Compound & Symmetry & System & Method & Remark & Result & experiment \\
\hline
hexagonal MoIr$_3$ & P6$_3$/mmc & - & DFT-LDA & - & electronic DOS in a window of about ±0.4 eV centered on the Fermi energy 0.617 states/eV per atom & - \\
trigonal Mg$_2$Zn$_4$S$_5$Se & P3m1 & - & MACE-MPA-0 (machine-learned potential) & without LO-TO splitting & highest optical phonon frequency at Γ 375 cm⁻¹ & - \\
Mo3N & P6322 & - & HSE06 hybrid DFT & - & lowest zone-centre optic mode frequency (negative when imaginary) 118.9 cm⁻¹ & - \\
orthorhombic BaTiMnAs$_2$O & Pmmm & - & DFT (PBEsol) & without LO-TO splitting & highest optical phonon frequency at Γ 487 cm⁻¹ & - \\
orthorhombic SiC & Imm2 & - & HSE03 & - & average volume per atom 11 Å3/atom & SiC (24-layer polytype, R3m): volume = 10.37 Å³/atom (diffraction) \\
trigonal SnPtS$_4$ & P-3m1 & at 0.5 gigapascals & PBE0 & - & calculated energy band gap 2.2 eV & - \\
monoclinic Rb$_2$SnMg$_2$Te$_4$ & C2/m & - & PET-OMat-S (machine-learned potential) & - & formation energy -0.8 eV/atom & - \\
tetragonal BaCu$_2$Sb$_2$ & P4/nmm & - & AM05 & - & formation energy -0.5 eV/atom & - \\
K2Ti2O5 & C2/m & - & DFT (PBEsol) & without LO-TO splitting & highest optical phonon frequency at Γ 896 cm⁻¹ & - \\
tetragonal SrHfO$_3$ & - & +0.75% equibiaxial strain in (110) & r2SCAN meta-GGA & - & strain energy E$_s$ 1.881 meV per atom; mean in-plane stress (negative in compression) 2.900 GPa & - \\
trigonal Hf$_2$TiTe$_6$ & P-3m1 & - & rVV10 & - & electronic DOS in a window of about ±0.2 eV centered on the Fermi energy 0.399 states/eV per atom; G$_H$ 19.48 GPa; E$_{VRH}$ 48.21 GPa; elastic stiffness coefficient c$_{11}$ 72.13 GPa; elastic stiffness coefficient c$_{12}$ 16.14 GPa; elastic stiffness coefficient c$_{13}$ 15.68 GPa & - \\
tetragonal AuAg$_2$Zn & I-4m2 & - & LAK & - & electronic DOS in a window of about ±0.2 eV centered on the Fermi energy 0.278 states/eV per atom; mean Fermi speed 13.40 10⁵ m/s & - \\
Ba6Cu2AuBi3 & Immm & - & rev-vdW-DF2 & - & calculated energy band gap 0.2 eV & - \\
trigonal Ti$_2$RhAl$_3$ & P3m1 & - & PET-OMAD-S (machine-learned potential) & - & elastic stiffness coefficient c$_{44}$ 42.52 GPa; ν (Hill average) 0.343; longitudinal wave speed c$_L$ in a polycrystal 5.737 km/s; shear sound speed (polycrystalline) 2.803 km/s; elastic-constant Debye temperature T$_D$ 375.2 K & - \\
In3N2P & P3m1 & +3% uniaxial strain along [11-20], other dimensions held & HSE06 hybrid DFT & - & calculated energy band gap 0.0 eV & - \\
tetragonal ordered In$_{2.5}$Ga$_{0.5}$S$_4$ & I-4 & - & DFT (PBEsol) & - & electronic DOS in a window of about ±0.4 eV centered on the Fermi energy 0.247 states/eV per atom & - \\